Within GGA-PBEsol, a substitutional Gd impurity at the U site (GdU) in USi3 (uranium silicide) (space group Pm-3m) (1 of 8 replaced) is found to have a substitution energy of 0.3 eV. A substitutional Ga impurity at the In site (GaIn) (site 2 of 3) in Pt-In compound Pt3In2 (space group P63/mmc) (1 of 16 replaced) was studied in MVS, where its density of states within about 0.4 eV of the Fermi level equals 0.199 states/eV per atom. The (010) surface of HgZnSe2 (space group Cm) (6.2 Å film) was studied in GGA-PBEsol, where its ionization potential equals 5.5 eV. Pt4SeS3O16 (space group Imm2) was studied in r²SCAN+D3(BJ), where its volume equals 12 Å³ per atom. CdSn5Se6 (space group C2/m) was studied in GGA-PBEsol, where its energy of formation equals -0.4 eV per atom. A neutral Cl vacancy (site 3 of 4) in Li3CuCl4 (space group R3m) (32-atom cell) was studied in GGA-PBEsol, where its net spin moment of the cell equals 1 μB and its largest spin moment on one atom equals 0.040 μB. Hf2AlSi2 (hafnium aluminum silicide) (space group Immm) was studied in GGA-PBEsol, where its volume equals 16 Å³ per atom. In substituting for Zn in SrPtZn (space group P-6m2) (1 in 8) was studied in HSE, where its density of states within about 0.4 eV of the Fermi level equals 0.362 states/eV per atom. In the lab, PbO2 (plattnerite, P42/mnm) shows a formation enthalpy of -277.4 kJ/mol (298.15 K). PbO2 (lead oxide) (space group I4/m) was studied in rev-vdW-DF2 (remark: doubtful: it includes the strain energy of another functional's geometry), where its energy of formation equals -0.9 eV per atom. Within HSE, the (110) surface of BaSr4Zn (space group P4/mmm) (8.5 Å film) (remark: doubtful: it includes the strain energy of another functional's geometry) is found to have a surface energy of 0.3 J/m². Within GGA-PBEsol, ordered InSe0.5S0.5 (space group P2/m) is found to have a lattice constant a of 4.439 Å, a lattice constant b of 4.037 Å, a lattice constant c of 10.87 Å, a density of 5.811 g/cm³, a mean distance to the nearest neighbour of 2.569 Å and a β of the conventional cell of 90.72 °. Measurements on LuTaO4 (P2/c) find a volume of 11.92 Å³/atom (diffraction). Within GGA-PBEsol, M-type LuTaO4 (space group C2/c) is found to have a volume of 12 Å³ per atom. A film, in (101) orientation, of Ra2TeH2 (ca. 8 Å thick, in the ordered crystal's own setting, outermost H sites occupied by Cl) was studied in r²SCAN, where its ionization potential equals 3.6 eV. ordered Hf0.25Zr0.5Ti0.25N(110) (space group P4mm) (film 6.7 angstroms in thickness) was studied in r²SCAN, where its mean distance to the nearest neighbour equals 2.157 Å, its distance between the film's outermost nuclei equals 4.731 Å and its shortest distance between two atoms equals 1.993 Å. Ti5WGe2Si2(010) (space group Cmmm) (film 8.7 angstroms in thickness) was studied in PET-OMat-S (machine-learned potential), where its surface energy equals 1.2 J/m². Within HSE, Sn2Si4GeC (space group Pm) (remark: doubtful: it includes the strain energy of another functional's geometry) is found to have an energy of mixing from Sn2Ge5C and Sn2Si5C in the Pm structure of -8.177 meV/atom. ordered Mg0.2Cd0.2Zn0.6Te (space group Imm2) was studied in r²SCAN-L, where its calculated widest gap near the Fermi level equals 1.596 eV and its calculated gap between filled and empty levels equals 1.596 eV. A film, in (010) orientation, of Ti-Nb-Ga compound TiNb3Ga2 (ca. 13 Å thick, in the ordered crystal's own setting, outermost Ga sites occupied by Zn) was studied in HSE, where its work function equals 3.8 eV. Within GGA-PBEsol, a neutral Te-on-Sn antisite defect (TeSn) (site 1 of 3) in AuSn3Te4 (gold tin telluride) (space group R3m) (32-atom supercell, elemental reference states) is found to have a defect formation energy of 0.8 eV. A substitutional Ga impurity at the Fe site (GaFe) in Fe-Al compound FeAl6 (space group Cmcm) (1 of 4 replaced) was studied in PBEsol+DMFT, where its largest lasting moment of a d shell in the paramagnet equals 0.210 μB and its largest instantaneous moment of a d shell equals 1.652 μB. When ZrI2 (P21/m) is measured, the volume is 31.61 Å³/atom (diffraction). Within rVV10, α-ZrI2 (space group P21/m) is found to have a volume of 33 Å³ per atom. A neutral Zn vacancy (VZn) in Sr-Au-Zn-Ga compound SrAuZn2Ga (space group I4mm) (25-atom supercell, elemental reference states) was studied in r²SCAN, where its defect formation energy equals 0.9 eV. A substitutional Sb impurity at the Zr site (SbZr) in ZrS2 (zirconium sulfide) (space group P63mc) (1 of 8 replaced) was studied in TASK (remark: doubtful: the moment doesn't fit the electron count, so bands are partly filled on this k-mesh), where its net spin moment of the cell equals 0.558 μB and its largest spin moment on one atom equals 0.102 μB. Within vdW-DF2, neutral B at an interstitial site (B_i) in Mn-Fe-Co compound Mn2Fe2Co (space group I4/mmm) (25 atoms per supercell) is found to have a density of states within about 0.4 eV of the Fermi level of 1.319 states/eV per atom, a spin polarisation near the Fermi level of 9.23 %, a net spin moment of the cell of 39.71 μB and a largest spin moment on one atom of 2.453 μB. Within GGA-PBEsol, La3ScN2O3 (space group Cm) is found to have an energy of formation of -2.5 eV per atom. Within PBEsol+D3(BJ), a 2D sheet of ordered In0.5Ga0.5S0.5Se0.5 (space group P3m1) (1L nanosheet) is found to have a hole mass (harmonic mean over directions) of 0.284 m_e. Within r²SCAN, Pt(110) (space group I4/mmm) (film 16.6 angstroms in thickness) is found to have a mean distance to the nearest neighbour of 2.714 Å, a distance between the film's outermost nuclei of 14.29 Å and a shortest distance between two atoms of 2.714 Å. Neutral Li at an interstitial site (Li_i) in RbIrPoO6 (space group P312) (27 atoms per supercell) was studied in HSE, where its calculated widest gap near the Fermi level equals 0.587 eV, its calculated gap between filled and empty levels equals 0.587 eV, its net spin moment of the cell equals 5 μB and its largest spin moment on one atom equals 1.101 μB. Within optPBE-vdW, ordered Sc0.4In0.6N (space group R3m) is found to have a mean electron mass of 0.17 electron masses. PdPS(001) (space group P213) (film 14.5 angstroms in thickness) was studied in HSE, where its work function equals 5.4 eV. A substitutional vanadium impurity at the W site in WMo2Se2Te4 (space group P-6m2) (1 of 4 replaced) was studied in HSE, where its calculated widest gap near the Fermi level equals 0.608 eV and its calculated gap between filled and empty levels equals 0.000 eV. Within HSE, the Mg-La-Pd compound Mg2LaPd (space group Cmcm) is found to have an elastic Debye temperature of 255.9 K.